Simulation summary

At the DFT-r2SCAN level, Ta3Ti2C5 (space group I4/mmm) shows a formation enthalpy of -0.9 eV per atom.
At the DFT-r2SCAN level, Pd₂Au₃Ag (space group C2/m, #12) shows a lattice parameter along the a axis of 4.972 Å, a b lattice parameter of 8.637 Å, a unit cell dimension c of 4.917 Å, a theoretical density of 15.20 g cm⁻³, a mean nearest-neighbor separation of 2.846 Å and a conventional unit cell angle β of 109.4 °.
At the MS2 level, SiC (space group P6₃/mmc, #194) (remark: doubtful: it includes the strain energy of another functional's geometry) shows a relative energy E_rel (reference: P3m1 structure) of 632.6 meV/atom.
At the PET-OMat-S (machine-learned potential) level, CoMgAl₄O₈ (space group F4̄3m, #216) shows a G_Hill of 95.14 GPa, a Hill-averaged Young's modulus of 243.4 GPa, a C11 of 261.3 GPa, a C12 of 144.5 GPa, a C44 of 131.9 GPa and a νH of 0.279.
According to DFT-PBE, Co₂RhNiP₂ (space group P6̄2m, #189) (under uniaxial strain of -1% in the [0001] direction) has a net spin moment of 0.1 μB per atom.
At the DFT-PBE level, CoNi₃Cu₈ (space group Pm3̄m, #221) (-1.2% (110) biaxial strain) shows a net spin moment of 0.1 μB per atom.
At the r2SCAN+D3(BJ) level, ReSSe (space group P3̄m1, #164) (ε_biax = +3% in the (0001) plane, all other strains zero) shows an electronic density of states near the Fermi level (within about 0.2 eV) of 1.076 states/eV per atom, an E_strain of 7.892 meV/atom and an average in-plane normal stress (+ tensile, − compressive) of 0.755 GPa.
According to DFT-r2SCAN, Ga₂AsBi (space group P4̄m2, #115) (pressurized to 0.5 GPa) has a calculated E_gap of 0.0 eV.
At the BLYP+D3 level, Al₂InGaO₆ (space group R3, #146) (pressurized to 2 GPa) shows a calculated E_gap of 2.9 eV.
At the DFT-PBEsol level, PdPt₃Ni₄Si₈ (space group Pm, #6) (pressurized to 5 GPa) shows an electronic density of states near the Fermi level (within about 0.4 eV) of 0.274 states/eV per atom.
At the MS2 level, tetragonal PbTiO₃ (remark: doubtful) shows an average electron effective mass of 0.83 m_0.
At the DFT-PBE level, Sc2FeAl3 (space group R-3m) shows a formation enthalpy of -0.5 eV per atom.
According to DFT-r2SCAN, Sr3FeN3 (space group P63/m) (remark: not the ground state) has a net spin moment of 0.3 μB per atom.
According to PET-MAD-S 1.6 (machine-learned potential), rutile TiO₂ has a G_Hill of 118.0 GPa, a Hill-averaged Young's modulus of 299.5 GPa, a C11 of 278.9 GPa, a C12 of 174.0 GPa, a C13 of 151.1 GPa and a C33 of 477.8 GPa. In the lab, TiO2 (P42/mnm) shows a shear modulus of 111 GPa (rutile), a Young's modulus of 290 GPa (rutile), a C11 of 270 GPa (rutile, single crystal), a C12 of 176 GPa (rutile, single crystal, 293 K), a C13 of 146 GPa and a C33 of 484 GPa (rutile, single crystal, 293 K).
According to HSEsol, ScPO₄ (space group I4̄, #82) has a calculated E_gap of 6.8 eV. Measurements on ScPO4 (I41/amd) find an optical gap of 7.5 eV (powder, exciton peak in VUV luminescence excitation spectrum).
At the rev-vdW-DF2 level, TiSSe (space group P3̄m1, #164) (pressurized to 2 GPa) shows a lattice parameter along the a axis of 3.413 Å, a unit cell dimension c of 11.35 Å, a theoretical density of 4.610 g cm⁻³, a mean nearest-neighbor separation of 2.476 Å and a mean distance between the titanium site and the 6 closest atoms of 2.476 Å.